A 2D form of YCl (yttrium monochloride) (space group R-3m) (thickness 1 layer) was studied in LDA, where its E_vac − EF equals 4.90 eV.
Experimentally, CoB (Pnma) has a volume of 7.86 Å³/atom (diffraction). Within GGA-PBE, CoB (space group Pnma) is found to have a cell volume per atom of 7.7 A^3/atom.
Within WC, the (110) facet of B2 CoFe (film thickness 11.9 Å) (remark: doubtful) is found to have a degree of spin polarisation around EF of -58.16 %.
Within PBE+D3(BJ), In3Ga3Se5Te (space group Cm) is found to have a formation energy of -0.47 eV/atom.